As measured, In0.5Ga1.5O3 (alloy, monoclinic beta-Ga2O3 type (dominant), C2/m) has a band gap of 4.55 eV (film). Calculations on ordered In0.5Ga1.5O3 (Cm) (-3% strain applied along the [100] axis) with HSE06@PBE yield a calculated lowest direct bandgap of 3.392 eV.

With optB86b-vdW, we obtain for PtAuSn2 (P-3m1) a DOS within ~0.2 eV of EF of 0.463 states/eV per atom and a ⟨vF⟩ of 7.391 10⁵ m/s.

With DFT-PBEsol, we obtain for B6N5As (Cm) (remark: doubtful: the gap is so narrow that the bands may be inverted) an effective mass of electrons of 0.43 m_0.

With DFT-PBE, we obtain for B7ErLu4V2 (Cmmm) an E_f of -0.04 eV/atom.

Calculations on AlGa2N3 (Cc) with MACE-MPA-0 (machine-learned potential) yield an energy per atom referenced to the Imm2 atomic arrangement of -0.203 meV atom⁻¹.

With vdW-DF-cx, we obtain for BaO4Sn3 (Cm) a mean atomic volume of 17.9 Å3/atom.

Calculations on Ge2ZrTiO6 (R3m) (+2.4% uniaxial strain along [0001], other dimensions held) with SevenNet-0 (machine-learned potential) yield a strain-induced change in total energy of 2.455 meV atom⁻¹ and a uniaxial stress (tension positive) of 2.292 GPa.

Calculations on AlGa3InN5 (Cm) (+2% strain applied along the [100] axis) with SevenNet-l3i5+D3(BJ) (machine-learned potential) yield a mean atomic volume of 12.2 Å3/atom.